r2SCAN gives Sc5HfN4 (C2/m) an electronic density of states at the Fermi level N(EF) of 0.33 per eV per atom.
r2SCAN predicts that La2Rh4SbAs3 (P-4m2) has a La 5d electron count per atom (filled states) of 2.2, a La 5d-band center vs. EF (occupied states) of -2.68 eV, a La 4f electron count per atom (filled states) of 0.2, a La 4f-band center vs. EF (occupied states) of -1.94 eV, a Rh 4d electron count per atom (filled states) of 8.4 and a Rh 4d-band center vs. EF (occupied states) of -2.82 eV.
r2SCAN predicts that Cu3Ag (C2/m) has a mean Bader effective charge QB of Cu of 0.04 e and a mean Bader effective charge QB of Ag of -0.11 e.
r²SCAN+rVV10 shifted to the HSE06 gap predicts that C7H9ClN4O (P-1) has a refractive index at 589 nm for light polarized at 47° to a of 1.55, a n(589 nm) at 23° from c of 1.85 and a refractive index at 589 nm for light polarized at 43° to a of 2.01.
r2SCAN gives Ca2BiO4 (Fd-3m) a magnetic moment of 0.0 μ_B/atom.
r2SCAN predicts that the 99Ru Mössbauer spectrum of Ru2MnGa (P4/mmm) has a Ru isomer shift δ (vs. Ru metal) of -0.37 mm/s, a Ru quadrupole coupling constant of 0.14 mm/s, an electric field gradient (EFG) Vzz at ruthenium nuclei of 1.83 ×10²¹ V/m² and an asymmetry parameter of the electric field gradient at Ru of 0.89.
r2SCAN gives Zn2In3 (P63/mmc) a CIELAB lightness of 94, a CIELAB a* (+ red, − green) of -1, a CIE 1976 b* coordinate of 0.00 and a C* value in CIELAB color space of 1.
r2SCAN gives Sr2Au3ZnIn4 (P-4m2) a calculated electronic band gap of 0.0 eV.
r2SCAN predicts that CaLaIn (P63/mmc) has an electric field gradient (EFG) Vzz at calcium nuclei of -0.15 ×10²¹ V/m², an asymmetry parameter of the electric field gradient at Ca of 0.00, a magnitude of the Ca quadrupole coupling constant of 0.145 MHz, a Ca NQR frequency ν_NQR (highest line) of 0.031 MHz, an electric field gradient (EFG) Vzz at lanthanum nuclei of -5.43 ×10²¹ V/m² and an asymmetry parameter of the electric field gradient at La of 0.00.
r2SCAN gives Gd2B5 (P21/c) a R at λ = 450 nm of 39 %, a R at λ = 550 nm of 44 %, a R at λ = 633 nm of 44 % and a R at λ = 650 nm of 44 %.
r2SCAN predicts that ScCu2Ge2 (P4/nmm) has an imaginary part of the dielectric constant due to interband transitions at 3 eV of 12 and an imaginary part of the dielectric constant due to interband transitions at 5 eV of 9.2.
r2SCAN predicts that La11Ni4Ge6 (C2/m) has a mean atomic volume of 26 Å³/atom. As measured, it has a volume of 26.52 Å³/atom (diffraction).
r²SCAN+rVV10 gives Bi5Se5S2 (C2/m) an electronic density of states at the Fermi level N(EF) of 0.30 per eV per atom.
r²SCAN+U+rVV10 gives VO(SeO3)·H2O (P-1) a mean Bader atomic volume of vanadium of 7.3 Å3, a mean Bader atomic volume of hydrogen of 1.9 Å3, a mean Bader atomic volume of selenium of 14.5 Å3 and a mean Bader atomic volume of oxygen of 14.1 Å3.
r2SCAN predicts that Ba3MgGa4 (Pmmn) has a mean Bader atomic volume of barium of 32.4 Å3, a mean Bader atomic volume of magnesium of 10.4 Å3 and a mean Bader atomic volume of gallium of 35.3 Å3.
r2SCAN gives Sc4SnGeN (Cmcm) a shortest Sc–N bond length of 2.15 Å, a shortest Sc–Ge bond length of 2.90 Å and a shortest Sc–Sn bond length of 2.90 Å.
r²SCAN+rVV10 shifted to the HSE06 gap gives RbKGa2Cl8 (R-3) a refractive index for 589 nm light polarised normal to the c axis of 1.67 and a refractive index along the c axis at 589 nm of 1.66.
r2SCAN predicts that HfSiSe (P4/nmm) has a R at λ = 450 nm of 38 %, a R at λ = 550 nm of 34 %, a R at λ = 633 nm of 32 % and a R at λ = 650 nm of 32 %.
r²SCAN+rVV10 shifted to the HSE06 gap gives Ba8As3PBr4 (R-3m) a refractive index for 589 nm light polarised normal to the c axis of 2.73 and a refractive index along the c axis at 589 nm of 2.70.
r2SCAN predicts that Y2Mg15Zn2 (R-3m) has an electronic density of states at the Fermi level N(EF) of 0.38 per eV per atom.
r²SCAN+rVV10 predicts that PaHf2Se6 (C2/m) has a Fermi-level density of states g(EF) in the presence of SOC of 0.36 per eV per atom.
r2SCAN gives ZnSiF6 (R-3) a mean atomic volume of 11 Å³/atom.
r2SCAN gives LaTcSiN (P4/nmm) a plasma energy ħω_p of 3.75 eV, a Fermi-surface rms average of vF of 4.93 ×10⁵ m/s, an electrical resistivity times electron MFP of 18.0 ×10⁻¹⁶ Ω m², a ħω_p,min of 1.81 eV, a largest principal plasma frequency of 4.41 eV and a ρλ product along the best axis of 12.9 ×10⁻¹⁶ Ω m².
r2SCAN predicts that Eu3Ni4Ga4 (I-43m) has a Eu 5d contribution to N(EF) in states per eV per Eu atom of 0.47, a Eu 4f contribution to N(EF) in states per eV per Eu atom of 0.87, a Ni 3d contribution to N(EF) in states per eV per Ni atom of 0.42, a Ga 4s contribution to N(EF) in states per eV per Ga atom of 0.041 and a Ga 4p contribution to N(EF) in states per eV per Ga atom of 0.49.
r²SCAN+U predicts that FePaAsO5 (C2/c) has a mean Bader atomic volume of iron of 14.2 Å3, a mean Bader atomic volume of protactinium of 15.9 Å3, a mean Bader atomic volume of arsenic of 13.8 Å3 and a mean Bader atomic volume of oxygen of 16.1 Å3.
r2SCAN gives Be2SnSiAs4 (I-4) a bulk modulus divided by modulus of rigidity of 1.40, a speed of sound (longitudinal) of 5.58 km s⁻¹, a transverse elastic wave velocity vt of 3.37 km s⁻¹, a mean sound speed of 3.73 km s⁻¹, a Debye temp. of 405 K and a κ_min of 0.91 W m-1 K-1.
r2SCAN gives Ti2WC3 (C2/m) a Ti 3d contribution to N(EF) in states per eV per Ti atom of 0.36, a W 5d contribution to N(EF) in states per eV per W atom of 0.56 and a C 2p contribution to N(EF) in states per eV per C atom of 0.15.
r2SCAN predicts that AmAgZnP2 (P3m1) has a real permittivity ε′ at 633 nm of 8.5 and an imaginary relative permittivity (2nk) at 633 nm of 6.6.
r2SCAN gives Ni9GaSb2 (P4/mmm) an absorption cross section per unit volume of a small sphere in water from 400 to 700 nm of 20 μm²/μm³ and an absorption cross section per unit volume of a small sphere in water from 700 to 1350 nm of 2.9 μm²/μm³.
r²SCAN+rVV10 predicts that In6I3BrCl2 (C2/m) has an In 5s electron count per atom (filled states) of 1.7, a VBM-referenced center of mass of the occupied In 5s partial DOS of -3.54 eV, an In 5p electron count per atom (filled states) of 1.1, an I 5p electron count per atom (filled states) of 5.2, a VBM-referenced center of mass of the occupied I 5p partial DOS of -2.72 eV and a Br 4p electron count per atom (filled states) of 5.3.
r2SCAN gives NaLi2Sb3S6 (C2/m) a calculated electronic band gap of 1.1 eV.
r²SCAN+U gives Sr2MgPuO6 (P21/c) a magnetic moment of 0.2 μ_B/atom.